DFT results

## WZrSi (space group P-62m), at p = 3 GPa
GGA-PBEsol results
electronic density of states near the Fermi level (within about 0.2 eV): 0.930 states/eV per atom

## BiPb (space group Pm-3m)
LAK results
formation enthalpy: 0.15 eV atom⁻¹

## Ni3NdC (space group Pm-3m), at p = 3 GPa
GGA-PBEsol results
lattice parameter along the a axis: 3.942 angstrom
crystal density: 9.006 g/cm3
mean nearest-neighbor separation: 2.135 angstrom
shortest bond length from Nd to its first coordination sphere: 2.788 angstrom
distance from neodymium to the furthest atom in its first coordination sphere: 2.788 angstrom
ΔV/V0: -1.697 %

## FeBaO3 (space group Pm-3m), FM
GGA-PBEsol results
total magnetic moment per atom: 0.71 μB per atom
lab value: FeBaO3 (cubic perovskite, Pm-3m): saturation moment per atom 0.7 μB (powder, in a saturating field, magnetisation)

## Hf3ZrS4Se4 (space group P3m1), +0.8% biaxial strain in the (0001) plane
PBE+D3(BJ) results
harmonic average of the effective mass of holes over crystal directions: 0.331 m_e
E(ε) − E(0): 1.291 meV/atom
average in-plane stress (tensile positive): 1.188 GPa

## AuCu3-type YSn3 (space group Pm-3m)
PET-OMat-S (machine-learned potential) results
V/N: 26.4 Å^3/atom

## CrYKO3 (space group Imm2)
GGA-PBE results
remark: not the ground state
calculated energy gap: 0.00 eV

## Nb3CrCN2 (space group I4mm), at 6 GPa
GGA-PBE results
V/N: 11.5 Å^3/atom

## AlC (space group P63/mmc)
GGA-PBEsol results
remark: without LO-TO splitting
highest phonon wavenumber at q = 0 (without LO–TO splitting): 657 cm⁻¹

## SbVC2, 2D sheet, ε_biax = +2.4% in plane
PET-MAD-S 1.6 (machine-learned potential) results
minimum optical phonon frequency ω_min at the Γ point (imaginary modes negative): 106.6 cm⁻¹

## BiAu2SbTe4 (space group Cc)
GGA-PBE results
avg. 1NN shell distance (Te site): 2.781 angstrom

## MoWN2 (space group Cc)
GGA-PBE results
electronic density of states near the Fermi level (within about 0.4 eV): 0.351 states/eV per atom

## potassium triiodide (space group I4/mmm)
MACE-MPA-0 (machine-learned potential) results
formation enthalpy: -0.80 eV atom⁻¹
lab value: KI3 (phase not stated): formation enthalpy -320.5 kJ/mol (298 K)

## Sb2Te3 (space group R-3m)
DFT-LDA results
remark: doubtful: it includes the strain energy of another functional's geometry
structural energy difference relative to the C2/m form: -58.84 meV/atom

## ZrMoC2 (space group R-3m), -2.4% uniaxial strain along [0001]
optB88-vdW results
V/N: 11.4 Å^3/atom

## MoW2Te6 (space group P3m1)
DFT-LDA results
remark: doubtful: it includes the strain energy of another functional's geometry
formation enthalpy: -0.12 eV atom⁻¹

## Ti2HfZrO8 (space group P-1), (001) plane strained biaxially by +1%
GGA-PBE results
calculated minimum direct band gap: 2.156 eV

## Al2CoTi (space group R-3m)
GGA-PBE results
electronic density of states near the Fermi level (within about 0.2 eV): 1.138 states/eV per atom
avg. Fermi velocity vF: 2.401 10⁵ m/s
spin polarization near EF: -23.63 %
max. atomic spin moment ms: 0.772 μ_B
direction-averaged Drude plasma frequency: 4.033 eV
basal-plane Drude plasma energy ħω_p: 3.986 eV

## CrWO4 (space group P-421m), (110) plane strained biaxially by +3%
GGA-PBEsol results
lattice parameter along the a axis: 4.735 angstrom
unit cell dimension c: 5.703 angstrom
crystal density: 7.794 g/cm3
mean nearest-neighbor separation: 1.932 angstrom
shortest bond length from O to its first coordination sphere: 1.881 angstrom
distance from oxygen to the furthest atom in its first coordination sphere: 2.121 angstrom

## Al2GaIn2Sb5 (space group Cm)
r²SCAN results
lattice parameter along the a axis: 14.81 angstrom
unit cell dimension b: 4.467 angstrom
unit cell dimension c: 10.95 angstrom
crystal density: 5.065 g/cm3
mean nearest-neighbor separation: 2.701 angstrom
conventional unit-cell parameter β: 119.5 deg

## GeSi3C4 (space group P3m1)
GGA-PBE results
mean electronic dielectric constant ε∞: 7.263

## In3AlO6 (space group R3)
r2SCANh results
calculated minimum direct band gap: 3.553 eV

## Be3HgS4 (space group P3m1)
SevenNet-0 (machine-learned potential) results
minimum optical phonon frequency ω_min at the Γ point (imaginary modes negative): 40.83 cm⁻¹

## MoWLi12N8 (space group P-4m2)
PET-OMat-S (machine-learned potential) results
minimum optical phonon frequency ω_min at the Γ point (imaginary modes negative): 155.5 cm⁻¹

## InYTe2Cl2, 2D sheet, ε_biax = +2.4% in plane
GGA-PBE results
harmonic average of the effective mass of holes over crystal directions: 0.767 m_e
E(ε) − E(0): 5.329 meV/atom
average in-plane stress (tensile positive): 0.678 N/m

## LuCaBaAsO6 (space group P4/nmm)
PBE+D3(BJ) results
remark: doubtful: it includes the strain energy of another functional's geometry
energy relative to the F-43m ordering: -13.23 meV/atom

## HfGe2SiO8 (space group Imm2), at p = 4 GPa
GGA-PBE results
calculated energy gap: 2.12 eV

## In4SbBi3 (space group Pmma), +2.25% shear strain between [100] and [001]
WC results
remark: doubtful
E(ε) − E(0): 0.553 meV/atom

## zirconium(IV) sulfide, 2D sheet, +1.5% uniaxial strain along the shortest lattice vector, other dimensions fixed
WC results
minimum optical phonon frequency ω_min at the Γ point (imaginary modes negative): 153.7 cm⁻¹

## B2 cobalt aluminide
r²SCAN results
remark: doubtful: it includes the strain energy of another functional's geometry
structural energy difference relative to the P2/m form: -185.8 meV/atom

## SnHf2SiO8 (space group I-4m2), (001) plane strained biaxially by -1.5%
GGA-PBE results
electron effective mass m*: 0.55 m_e

## HfGe5N8 (space group I-4)
GGA-PBEsol results
remark: doubtful
harmonic average of the effective mass of holes over crystal directions: 1.043 m_e